First-principles data

## tetragonal Tl5Ti4Sc (P4/mmm)
PET-OMat-S (machine-learned potential) results
bulk modulus: 79 GPa

## monoclinic WSnO5 (C2), [010] axis strained by +3%, remaining dimensions unchanged
DFT-r2SCAN results
mean NN distance: 1.909 Å
min. W–1NN distance: 1.776 Å
maximum first-shell bond length around tungsten: 2.122 Å

## orthorhombic MnV11 (Immm)
DFT-r2SCAN results
Debye temperature derived from elastic moduli: 328.4 K

## MnAu3Ga (P21/m), spins alternating (010) planes
DFT-r2SCAN results
net magnetic moment μ: 0.00 μB per atom

## orthorhombic Hf2CaBaO6 (Amm2)
DFT-r2SCAN results
me*: 0.69 m_0

## cubic RhMo3 (Pm-3n)
BEEF-vdW results
N(E) within ~0.2 eV of EF: 1.351 states/eV per atom

## tetragonal FeLaMg2Ba (P4/mmm), (001) in-plane biaxial strain of -2%
PBEsol+DMFT results
largest local d moment surviving at long times in the paramagnet: 0.577 μB
instantaneous d-shell moment (maximum over sites): 1.772 μB
quasiparticle mass renormalisation: 1.353

## tetragonal Ga2BeTe4 (I-4), (001) in-plane biaxial strain of +1%
RS-DDH results
computed lowest direct band-gap energy E_dir: 1.728 eV

## trigonal W2TaS2Se4 (P3m1)
rVV10 results
volume per atom: 21.4 Å^3/atom

## tetragonal Ca2KCsSb2 (P4mm)
LDA+SOC results
remark: without LO-TO splitting
highest-frequency Γ mode without LO–TO splitting: 204 cm-1

## tetragonal Ni4Fe (I4/m)
BEEF-vdW results
net magnetic moment μ: 1.02 μB per atom
expt.: Fe0.2Ni0.8 (alloy, Fm-3m): saturation moment per atom = 1.06 μB (magnetization below 5 K)

## cubic IrV4Nb (F-43m)
r2SCAN+rVV10 results
volume per atom: 14.0 Å^3/atom

## WAg2Ni2 (C2/m), -3% biaxial strain in the (001) plane
DFT-PBEsol results
computed Eg: 0.00 eV

## orthorhombic TaLaO4 (Pbca)
DFT (LDA) results
me*: 0.51 m_0

## MnSeSN3Cl2 (P-1)
r2SCANh results
computed Eg: 1.04 eV

## cubic AlFeRu2 (Fm-3m), +1.6% biaxial strain in (110), no Poisson relaxation
TM results
remark: not the ground state
N(E) within ~0.2 eV of EF: 0.690 states/eV per atom
average Fermi velocity: 3.134 10⁵ m/s
spin polarization near the Fermi level: 72.23 %
largest local spin magnetic moment μ_spin: 2.726 μB

## rhombohedral Cu3Se2 (R32), at 4 GPa
DFT-r2SCAN results
volume per atom: 16.1 Å^3/atom
expt.: Cu3Se2 (P-421m) at ambient pressure: volume = 17.56 Å³/atom (diffraction)

## Sc2Ni2Zn (Immm), -0.75% biaxial strain in the (010) plane
PBEsol+DMFT results
largest local d moment surviving at long times in the paramagnet: 0.027 μB
instantaneous d-shell moment (maximum over sites): 0.986 μB
quasiparticle mass renormalisation: 1.079

## tetragonal Al3Mn2Ir (P4/mmm)
optPBE-vdW results
N(E) within ~0.2 eV of EF: 0.707 states/eV per atom
spin polarization near the Fermi level: -75.09 %
largest local spin magnetic moment μ_spin: 1.808 μB
E_MAE (easy axis > 0): 0.057 meV per atom
magneto-crystalline anisotropy energy (MAE) per volume (positive values favour an easy axis): 0.692 MJ/m³
mL (most magnetic element): 0.045 μB

## AuAgCu6In4 (P3m1)
mBEEF results
N(E) within ~0.4 eV of EF: 0.224 states/eV per atom

## monoclinic Hg2Mn2MgTe5 (Cm)
PET-OMat-S (machine-learned potential) results
lowest optical-branch frequency at the BZ center (negative for an imaginary mode): 22.25 cm-1

## trigonal FeCaTeO6 (P312), two-up, one-down spin sequence
TASK results
net magnetic moment μ: 0.15 μB per atom

## wurtzite CdTe (P63mc)
DFT-r2SCAN results
harmonic average of the effective mass of holes over crystal directions: 0.250 m_0
isotropic shear modulus μ (Hill approximation): 13.68 GPa
E_VRH: 36.84 GPa
C11: 59.28 GPa
C12: 32.77 GPa
expt.: CdTe (F-43m): shear modulus = 14.2 GPa; CdTe (zincblende, F-43m): hole mass = 0.66 m_e (77 K), Young's modulus = 37 GPa

## rhombohedral LiCs5SbAs (R3m)
DFT-HSE06 results
crystal density: 4.069 g/cc
mean NN distance: 3.340 Å
cell length a: 6.400 Å
lattice parameter c: 29.96 Å
mean radius of the first coordination shell around the cesium site: 4.100 Å